Simulation summary

| formula | symmetry | method | result | expt. |
|---|---|---|---|---|
| trirutile cobalt(II) antimonate | - | r²SCAN+D4 | spin moment of cobalt 2.56 μ_B | ordered moment = 3.3 μB (powder, for Co, neutron diffraction) |
| GdCd4O(BO3)3 | Cm | r²SCANh | spin moment of gadolinium 6.86 μ_B | - |